Calculated properties

According to r2SCAN+rVV10, Co-alloyed Cu(111), with a top-layer Co fraction of 0.25 (remark: the added element's arrangement is assumed) has an E_vac − EF of 5.0 eV.
According to r2SCAN+rVV10, Cr-alloyed Ta(110), with a top-layer Cr fraction of 0.25 (remark: the added element's arrangement is assumed) has an E_vac − EF of 4.7 eV.
At the optB88-vdW//rev-vdW-DF2 level, a (110) slab of iridium monosilicide (IrSi) in Pnma (outer planes as cut: Ir2/Si/Si/Ir2 at depths of 0.0/0.5/0.9/1.4 Å, axes: 5.6 × 3.3 × 6.3 Å) (remark: not checked against measurements) shows an E_vac − EF of 5.1 eV. Experiment gives IrSi (Pnma) a work function of 5.08 eV (photoemission in UHV).
According to r2SCAN+rVV10//rev-vdW-DF2, the (110) surface of PdAl in P213 (outer planes as cut: Pd/Pd/AlPd/Al at depths of 0.0/0.3/1.0/1.7 Å) (remark: not checked against measurements) has an E_vac − EF of 4.5 eV.
According to LDA on rescaled PBEsol geometries, the (0 1 -1 12) surface plane of ruthenium (Ru) in P6_3/mmc (unreconstructed, vicinal to (0001)) (remark: not checked against measurements) has an E_vac − EF of 5.2 eV.
According to RPBE//rev-vdW-DF2, a (10-11) slab of Al5W in P6_322 (outer planes as cut: Al/Al/Al/Al at depths of 0.0/0.3/0.6/1.0 Å, number 1 by rising energy of 3 such terminations, which differ deeper down) (remark: not checked against measurements) has an E_vac − EF of 4.5 eV.
At the PBEsol level, a (501) slab of ruthenium aluminide (RuAl) in Pm-3m (unreconstructed, vicinal to Al-ended (100), second lowest-energy edge termination in PBEsol at midway chemical potentials, whose least coordinated atom is Al with 8 neighbours, with 0.5 fewer Al atoms per period than the crystal and its terraces would have) (remark: not checked against measurements) shows an E_vac − EF of 3.8 eV.
According to RPBE on rescaled PBEsol geometries, the (2 -1 1) surface plane of nickel monoaluminide (NiAl) in Pm-3m (unreconstructed, vicinal to Al-ended (100), third lowest-energy edge termination in PBEsol at midway chemical potentials, whose least coordinated atom is Al with 4 neighbours, with 1 more Al atom per period than the crystal and its terraces would have) (remark: not checked against measurements) has an E_vac − EF of 4.4 eV.
At the optB88-vdW//rev-vdW-DF2 level, a (103) slab of tantalum trialuminide (Al3Ta) in I4/mmm (outer planes as cut: Al/Al/Ta/Al at depths of 0.0/0.6/1.1/1.7 Å, axes: 3.8 × 3.8 × 8.6 Å) (remark: not checked against measurements) shows an E_vac − EF of 4.5 eV. Experiment gives Al3Ta (phase not stated) a work function of 3 eV (1500 K, approximate).
According to r2SCAN+rVV10//rev-vdW-DF2, a (131) slab of zirconium disilicide (ZrSi2) in Cmcm (outer planes as cut: Si/Zr/Si2/ZrSi at depths of 0.0/0.1/0.2/0.4 Å, axes: 3.7 × 14.8 × 3.7 Å) (remark: not checked against measurements) has an E_vac − EF of 4.3 eV. In the lab, ZrSi2 (Cmcm) shows a work function of 3.95 eV.
According to r2SCAN+rVV10, Ti(0001) under 1.5% of biaxial tension has an E_vac − EF of 4.0 eV.
At the RPBE level, Ag-alloyed W(110), with a top-layer Ag fraction of 0.25 (remark: the added element's arrangement is assumed) shows an E_vac − EF of 4.7 eV.